[r2SCAN meta-GGA] As4Ca3Cu3O16 (space group C2, No. 5): volume = 14 Å³ per atom; vs experimental value: As4Ca3Cu3O16 (P21/c): volume 12.87 Å³/atom (diffraction)
[r2SCAN meta-GGA] platinum copper germanide Pt7CuGe2 (space group I4/mmm, No. 139): absorption of a small sphere in water (400 to 700 nm) = 16 μm²/μm³, absorption of a small sphere in water (700 to 1350 nm) = 4.3 μm²/μm³
[r2SCAN meta-GGA] yttrium iridium zinc boride Y2Ir5ZnB2 (space group P4/mbm, No. 127): bulk modulus = 209 GPa
[r2SCAN meta-GGA] potassium sodium indium oxide K3Na2InO4 (space group P21/c, No. 14): nearest neighbours (In–O) = 2.06 Å, nearest neighbours (Na–O) = 2.26 Å, nearest neighbours (K–O) = 2.60 Å